compound  symmetry  case  functional  volume [Å³ per atom]  measured
CdInGaSe4  I-4  -4.5% biaxial strain in the (110) plane  PET-OMat-S (machine-learned potential)  26.7  -
rhombohedral ordered In0.75Ga0.25P  No. 160  -  PET-OMat-S (machine-learned potential)  25.0  -
half-Heusler ZrPdSn  -  biaxially strained by -0.75% in the (111) plane  PBE  21.6  unstrained ZrPdSn (F-43m): volume 21.05 Å³/atom (diffraction)
La5YO9  Cm  -3.6% biaxial strain in the (010) plane  PBEsol  15.0  -
orthorhombic ScInZr2N4  No. 65  -  PET-OMat-S (machine-learned potential)  12.2  -
tetragonal LuAP (LuAlO3)  No. 140  -  PBE  9.9  -
orthorhombic La2AuCuSe4  No. 28  -  PBEsol  23.4  -
cubic PdNiAuZn  No. 216  -  PBE  14.5  -